First-principles data

monoclinic Ba2BiTaO6, ε_[100] = +2%, uniaxial by DFT (PBEsol) (remark: without LO-TO splitting) => highest Γ-point phonon frequency 757 1/cm
sodium scandium bismuth oxide NaScBi2O6 (R3, No. 146) by revPBE0 => calculated band gap 2.29 eV
lead rhodium sulfide PbRh2S6 (P-31m, No. 162) by r2SCAN-L => average DOS within approximately ±0.2 eV of the Fermi level 0.541 states/eV per atom
C6H6BIO2 (P-1, No. 2) by HSE06+D3 => calculated band gap 4.46 eV
lead zinc telluride PbZn5Te6 (P3m1, No. 156) by SevenNet-l3i5 (machine-learned potential) => heat of formation -0.44 eV per atom
intermetallic Ta4TiCrFe2 (P4/mmm, No. 123) by r2SCAN meta-GGA (remark: doubtful) => average DOS within approximately ±0.2 eV of the Fermi level 0.582 states/eV per atom, spin polarization around the Fermi energy 25.95 %, max. atomic spin moment ms 1.409 μ_B, local orbital moment on the most magnetic species 0.030 μ_B
intermetallic Sc3Zr2Co2 (C2/m, No. 12), external pressure of 8 GPa by r2SCAN meta-GGA => average DOS within approximately ±0.2 eV of the Fermi level 0.958 states/eV per atom
intermetallic NbCo3Al2 (P4/mmm, No. 123) by DFT-LDA => V/N 11.7 Å³/atom
Hf4C3N (Cmmm, No. 65) by MACE-MPA-0 (machine-learned potential) => V/N 12.3 Å³/atom
AgAuGeO2 (C2/c, No. 15), lattice fixed to that of AgAuSnO2 by B1WC => calculated smallest valence-to-conduction band gap at the same k-point 2.294 eV
Fe2Ni5Pd5 (Pmm2), Pmm2 order with 67% unlike pairs by PET-OMat-S (machine-learned potential) => wavenumber of the lowest-lying optical phonon at the Brillouin zone centre (negative if imaginary) 82.09 1/cm
Bi2InO4F (C2/m, No. 12), (001)-plane biaxial strain: -0.8% by r2SCAN meta-GGA => optical transition energy (median) 6.799 eV, E(ε) − E(0) 1.311 meV/atom, average in-plane stress (σxx + σyy)/2 (tensile > 0) -1.567 GPa
β-silicon carbide, (111)-plane biaxial strain: +2% by GW (G0W0@PBE) => calculated band gap 2.07 eV; vs observed: unstrained SiC (cubic 3C zincblende, F-43m): band gap 2.4 eV
Li2UO3 (C2/m) by HSE06 hybrid DFT => magnetization M 0.33 μB/atom
tetragonal strontium stannate, external pressure of 3 GPa by HSE06 hybrid DFT => V/N 13.0 Å³/atom; vs observed: SrSnO3 (Pnma) at ambient pressure: volume 13.13 Å³/atom (diffraction)
hafnium scandium nitride Hf2ScN (P63/mmc, No. 194), (10-10)-plane biaxial strain: +3% by PET-MAD-S 1.6 (machine-learned potential) => E(ε) − E(0) 25.11 meV/atom, average in-plane stress (σxx + σyy)/2 (tensile > 0) 7.204 GPa
intermetallic TaCu2 (Fd-3m, No. 227) by MS2 => average DOS within approximately ±0.2 eV of the Fermi level 1.767 states/eV per atom
BiAs7S12 (Pm, No. 6) by rVV10 (remark: doubtful: the reference from which the result counts may be unsound) => heat of formation -0.25 eV per atom
sodium magnesium cadmium phosphide NaMg3CdP3 (Pmm2, No. 25) by DFT (PBEsol) => hole effective mass (harmonic mean over directions) 0.411 m_e
Co5PtCu (I4mm) by PET-OMat-S (machine-learned potential) => stiffness matrix element C44 133.0 GPa, VRH Poisson's ratio 0.284, longitudinal sound velocity vl (polycrystalline) 5.177 km s⁻¹, isotropic aggregate VS 2.842 km s⁻¹, θD from the mean sound velocity 414.3 K
intermetallic Ba2IrCuCd4 (Amm2, No. 38) by MS1 => average DOS within approximately ±0.2 eV of the Fermi level 0.494 states/eV per atom
dititanium carbide (P-3m1, No. 164) by r2SCAN meta-GGA => V/N 13.3 Å³/atom
silver copper manganese selenide AgCu2MnSe4 (Aem2, No. 39) by r2SCAN meta-GGA => average DOS within approximately ±0.4 eV of the Fermi level 0.683 states/eV per atom, spin polarization around the Fermi energy 23.93 %, max. atomic spin moment ms 3.807 μ_B, configurational energy (I-42m ordering taken as zero) 6.534 meV/atom
intermetallic Co3Pd2Fe3 (P3m1, No. 156) by DFT (PBEsol) => heat of formation 0.13 eV per atom
intermetallic HfFeCd4 (F-43m, No. 216) by mBEEF (remark: not the ground state) => magnetization M 0.25 μB/atom
C3H5N9 (P-1) by r2SCAN+D3(BJ) => a-axis lattice constant 4.890 angstrom, b-axis length 5.863 angstrom, unit-cell parameter c 11.87 angstrom, D_calc 1.704 g/cm³, mean nearest-neighbour distance 1.189 angstrom, minimum first-shell coordination distance d_min of H 1.019 angstrom
intermetallic La2RhIn4Pb2 (I4/mmm, No. 139) by HSE06 hybrid DFT => heat of formation -0.66 eV per atom
ruthenium cobalt silicide Ru2Co3Si10 (R-3m, No. 166) by PET-OMat-S (machine-learned potential) (remark: without LO-TO splitting) => highest Γ-point phonon frequency 353 1/cm
WFe4 (I4/m) by PET-OMat-S (machine-learned potential) => stiffness matrix element C44 140.4 GPa, VRH Poisson's ratio 0.262, longitudinal sound velocity vl (polycrystalline) 4.592 km s⁻¹, isotropic aggregate VS 2.607 km s⁻¹, θD from the mean sound velocity 381.6 K
C6HBr2N3O6 (C2, No. 5), external pressure of 4.5 GPa by r2SCAN+D3(BJ) (remark: without LO-TO splitting) => highest Γ-point phonon frequency 3276 1/cm
intermetallic Ti2NbCu6Al3 (P4/mmm, No. 123) by r2SCAN meta-GGA => average DOS within approximately ±0.4 eV of the Fermi level 0.471 states/eV per atom, spin polarization around the Fermi energy 11.59 %, max. atomic spin moment ms 0.759 μ_B
titanium tin nitride Ti2SnN (P63/mmc, No. 194), (0001)-plane biaxial strain: +2%, cell clamped out of plane by r2SCAN meta-GGA => average DOS within approximately ±0.2 eV of the Fermi level 0.697 states/eV per atom, E(ε) − E(0) 9.980 meV/atom, average in-plane stress (σxx + σyy)/2 (tensile > 0) 5.873 GPa